Task: estimate the DFT-PBEsol result for Mo3Pb [Pm-3n, #223] (on the lattice of Mo3Sn) (remark: without LO-TO splitting).
Answer: highest optical phonon frequency at Γ 231 cm⁻¹

Task: estimate the DFT-PBEsol result for ZrAl3-type Pd3In (+1% uniaxial strain along [001]) (remark: without LO-TO splitting).
Answer: highest optical phonon frequency at Γ 207 cm⁻¹

Q: What does PBEsol+U give for CaZnOTe [P63mc] (remark: without LO-TO splitting)?
A: The highest optical phonon frequency at Γ is 583 cm⁻¹.

Q: What does PET-OMAD-S (machine-learned potential) give for LaGaSe2 [P21, #4] (at 2 GPa) (remark: without LO-TO splitting)?
A: The highest optical phonon frequency at Γ is 208 cm⁻¹.

Task: estimate the SevenNet-l3i5 (machine-learned potential) result for In2Sc2Zr [I4/mmm, #139] (remark: without LO-TO splitting).
Answer: highest optical phonon frequency at Γ 161 cm⁻¹

Q: What does GFN1-xTB (tight binding) give for SnGeSi4 [P3m1] (remark: without LO-TO splitting)?
A: The highest optical phonon frequency at Γ is 466 cm⁻¹.

Q: What does WC give for Mg2Cd2STe3 [Cm, #8] (remark: without LO-TO splitting)?
A: The highest optical phonon frequency at Γ is 298 cm⁻¹.

Task: estimate the PET-OMAD-S (machine-learned potential) result for β-Bi2Ti4O11 (-1% uniaxial strain along [010]) (remark: without LO-TO splitting).
Answer: highest optical phonon frequency at Γ 862 cm⁻¹

Task: estimate the DFT-PBEsol result for L12 TaRh3 (-3.6% uniaxial strain along [110], other dimensions held) (remark: without LO-TO splitting).
Answer: highest optical phonon frequency at Γ 275 cm⁻¹

Q: What does DFT-PBEsol give for Sc3GaAlN5 [R3m, #160] (-1.5% uniaxial strain along [0001]) (remark: without LO-TO splitting)?
A: The highest optical phonon frequency at Γ is 768 cm⁻¹.

Q: What does PET-OMAD-S (machine-learned potential) give for Zn5S4Te [P3m1] (-2% uniaxial strain along [1-100]) (remark: without LO-TO splitting)?
A: The highest optical phonon frequency at Γ is 343 cm⁻¹.

Task: estimate the PET-OMat-S (machine-learned potential) result for RhCo3Pt2 [P2/m, #10] (remark: without LO-TO splitting).
Answer: highest optical phonon frequency at Γ 236 cm⁻¹

Task: estimate the DFT-r2SCAN result for BeHg2ZnS4 [P3m1, #156] (remark: without LO-TO splitting).
Answer: highest optical phonon frequency at Γ 598 cm⁻¹

Q: What does DFT-PBEsol give for CdLa2VO6 [R-3, #148] (on the lattice of MgLa2VO6) (remark: without LO-TO splitting)?
A: The highest optical phonon frequency at Γ is 793 cm⁻¹.

Q: What does PET-OMat-S+D3(BJ) (machine-learned potential) give for SnH4 [C2/c, #15] (at 2 GPa) (remark: without LO-TO splitting)?
A: The highest optical phonon frequency at Γ is 1895 cm⁻¹.

Q: What does DFT-r2SCAN give for CuHgTlTe3 [Cm, #8] (remark: without LO-TO splitting)?
A: The highest optical phonon frequency at Γ is 165 cm⁻¹.

Task: estimate the DFT-PBEsol result for InGa2Al2As5 [I-4m2] (-1.5% uniaxial strain along [110]) (remark: without LO-TO splitting).
Answer: highest optical phonon frequency at Γ 377 cm⁻¹

Task: estimate the PET-OMat-S (machine-learned potential) result for MgCd3Zn3Te7 [R3m, #160] (remark: without LO-TO splitting).
Answer: highest optical phonon frequency at Γ 267 cm⁻¹

Task: estimate the SG4 result for MoPt2-type VPt2 [Immm] (remark: without LO-TO splitting).
Answer: highest optical phonon frequency at Γ 239 cm⁻¹

Task: estimate the DFT-r2SCAN result for GeSi5 [I-4m2] (remark: without LO-TO splitting).
Answer: highest optical phonon frequency at Γ 504 cm⁻¹

Q: What does PET-MAD-S 1.6 (machine-learned potential) give for AgIn2AsTe2 [I-4m2] (remark: without LO-TO splitting)?
A: The highest optical phonon frequency at Γ is 204 cm⁻¹.

Task: estimate the DFT-PBEsol result for alpha-WSnO4 (remark: without LO-TO splitting).
Answer: highest optical phonon frequency at Γ 952 cm⁻¹
In the lab, it shows a highest zone-centre phonon of 778 cm⁻¹ (powder, micro-Raman spectroscopy).

Q: What does PET-MAD-S 1.6 (machine-learned potential) give for CaLaNi2Si4 [Amm2] (remark: without LO-TO splitting)?
A: The highest optical phonon frequency at Γ is 371 cm⁻¹.

Task: estimate the r2SCAN+rVV10 result for Ge2Bi2Te5 [R3m, #160] (remark: without LO-TO splitting).
Answer: highest optical phonon frequency at Γ 183 cm⁻¹

Q: What does PET-MAD-S 1.6+D3(BJ) (machine-learned potential) give for Sn2HfSiO8 [Cmmm, #65] (remark: without LO-TO splitting)?
A: The highest optical phonon frequency at Γ is 829 cm⁻¹.

Task: estimate the DFT-PBEsol result for Fr2MoOI5 [I4mm] (-4.5% uniaxial strain along [110]) (remark: not the ground state; without LO-TO splitting).
Answer: highest optical phonon frequency at Γ 961 cm⁻¹

Task: estimate the DFT-PBEsol result for LaNi2PC [Cmcm, #63] (on the lattice of LaNi2PN) (remark: without LO-TO splitting).
Answer: highest optical phonon frequency at Γ 597 cm⁻¹

Q: What does DFT-r2SCAN give for Al3B2As5 [Imm2, #44] (-1.5% biaxial strain in the (100) plane) (remark: without LO-TO splitting)?
A: The highest optical phonon frequency at Γ is 626 cm⁻¹.

Task: estimate the DFT-r2SCAN result for ScCd2 [P6/mmm, #191] (remark: without LO-TO splitting).
Answer: highest optical phonon frequency at Γ 166 cm⁻¹

Q: What does DFT-PBEsol give for YGaCO [P63mc, #186] (remark: without LO-TO splitting)?
A: The highest optical phonon frequency at Γ is 643 cm⁻¹.

Task: estimate the DFT-PBEsol result for scheelite-type BaWO4 [I41/a, #88] (+2.4% shear strain between [110] and [001]) (remark: without LO-TO splitting).
Answer: highest optical phonon frequency at Γ 920 cm⁻¹
When unstrained BaWO4 (scheelite, I41/a) is measured, the highest zone-centre phonon is 926 cm⁻¹ (single crystal, 300 K, Raman scattering).

Task: estimate the DFT-HSE06 result for Re3Si4 [I4/mmm] (remark: without LO-TO splitting).
Answer: highest optical phonon frequency at Γ 445 cm⁻¹